formula & lab value & method & shear modulus (VRH average) [GPa] & aggregate Young's modulus Y (VRH) [GPa] & elastic modulus C11 [GPa] & elastic modulus C12 [GPa] & elastic modulus C13 [GPa] \\
\hline
cadmoselite (CdSe) & shear modulus = 15.3 GPa, Young's modulus = 42 GPa, C11 = 74.1 GPa, C12 = 46.09 GPa (single crystal, 300 K), C13 = 38.9 GPa (hexagonal, single crystal, 298 K) & DFT (PBEsol) & 14.99 & 41.02 & 72.73 & 44.12 & 37.29 \\